Calculations on half-Heusler MnPtSn with DFT-PBEsol yield a lattice constant a of 6.119 Å. Experimentally, it has a = 6.263 Å (diffraction).
Calculations on a (110) film of Sn (≈12-Å-thick layer) with DFT-PBEsol yield a lattice constant a of 3.160 Å, a lattice constant b of 4.403 Å, an avg. NN distance rNN of 2.999 Å and a vertical distance between the top and bottom atoms of 10.37 Å.
With DFT-PBEsol, we obtain for MgO in F-43m a lattice constant a of 4.575 Å, a density ρ of 2.796 g/cm3, an avg. NN distance rNN of 1.981 Å and an average distance between Mg and its 4 nearest neighbours of 1.981 Å. In experiments on MgO (Fm-3m), the density is 3.58 g/cm³ (Irtran 5).
With DFT-PBEsol, we obtain for a fluorine-for-oxygen substitution (F_O) in VO2(R) (25% F doping) a lattice constant a of 4.617 Å, a unit-cell edge length c of 2.858 Å, a mean dopant-site bond length (CN = 3) of 2.091 Å and a change in average atomic volume of 5.468 %.